Calculated properties

Crystal	Space group	Method	Remark	Volume [A^3/atom]	experiment
antifluorite diberyllium boride	Fm-3m	revPBE+D3	-	7	volume = 8.49 Å³/atom (diffraction)
Cs2ZnGe3S8	P21/c	r2SCAN+rVV10	it relaxed far from the starting structure	27	volume = 27.55 Å³/atom (293 K, diffraction)
orthorhombic Fe7C3	Pnma	rVV10	-	9	volume = 9.31 Å³/atom (diffraction)
manganese germanium phosphide chalcopyrite	-	MS2	-	20	-
Sr4V2O21Se6	Fdd2	optB88-vdW	-	15	volume = 14.90 Å³/atom (296 K, diffraction)
Ni2P	P-62m	MS2	-	11	volume = 11.17 Å³/atom (diffraction)
tin hexaselenohypodiphosphate (Sn2P2Se6)	P21/c	RPBE	it relaxed far from the starting structure	46	volume = 25.23 Å³/atom (diffraction)
Ca2Fe2O5	Pnma	DFT (PBE)	-	13	volume = 12.38 Å³/atom (diffraction)